First-principles data

Crystal & Space group & Theory & Theoretical band gap [eV] & measured \\
\hline
Ba2Sr2Bi2O9 & P-3m1 & DD-RSH-CAM with spin-orbit coupling & 2.66 & - \\
cubic AuCaLiGe & F$\bar{4}$3m & r²SCAN & 0.00 & - \\
trigonal CeRb$_2$Cl$_6$ & P$\bar{3}$m1 & HSE06 & 3.14 & - \\
K2MgC4 & I-42d & DD-r²SCANH & 7.05 & - \\
orthorhombic Pt$_3$KSi & Cmcm & r²SCAN & 0.00 & - \\
orthorhombic HgBrCl & Pnma & r²SCAN+rVV10 & 2.70 & - \\
orthorhombic CdBiO$_2$I & Amm2 & an optimally tuned hybrid with spin-orbit coupling & 2.88 & CdBiO2I (alloy, I4/mmm): band gap 2.52 eV (nanostructure, optical absorption edge) \\
trigonal Hg$_3$O$_5$Te & P3m1 & HSE06 & 1.47 & - \\